Computed values

rhombohedral MgAl10O16 (space group No. 160) (+1.6% strain along the [1-100] axis, no transverse cell relaxation) was studied in r²SCAN, where its energy relative to the unstrained cell equals 2.795 meV/atom and its uniaxial stress, positive in tension equals 6.455 GPa.

Within SevenNet-0+D3(BJ) (machine-learned potential), tetragonal BaAgAsO4 (space group No. 112) (remark: without LO-TO splitting) is found to have a highest zone-center phonon frequency of 789 cm-1.

tetragonal Zn3BN3 (space group No. 123) was studied in PBEsol, where its volume equals 10 Å³/atom.

Y5Ti3N8 (space group R-3m) (-1.6% uniaxial strain along [1-100]) was studied in AM05, where its density of states within about 0.4 eV of the Fermi level equals 0.276 states/eV per atom.

monoclinic Hf2Ta3Si4 (space group No. 14) was studied in GAM (remark: doubtful: it includes the strain energy of another functional's geometry), where its formation energy equals -1.1 eV/atom.

Measurements on CO2 (Pa-3) find a volume of 14.82 Å³/atom (150 K, diffraction). Within r2SCAN+D3(BJ), orthorhombic CO2 (space group No. 62) (Pna2_1 starting structure) (remark: doubtful: two programs disagree under rVV10) is found to have a volume of 14 Å³/atom.

hexagonal Mn2Ir3Ge (space group No. 194) was studied in PET-OMat-S (machine-learned potential) (remark: not the ground state), where its volume equals 16 Å³/atom.

orthorhombic Ag2GeO3 (space group No. 44) was studied in HSE06 (remark: doubtful: it relaxed to a cell whose proportions differ from the given one's by over 8%), where its volume equals 15 Å³/atom.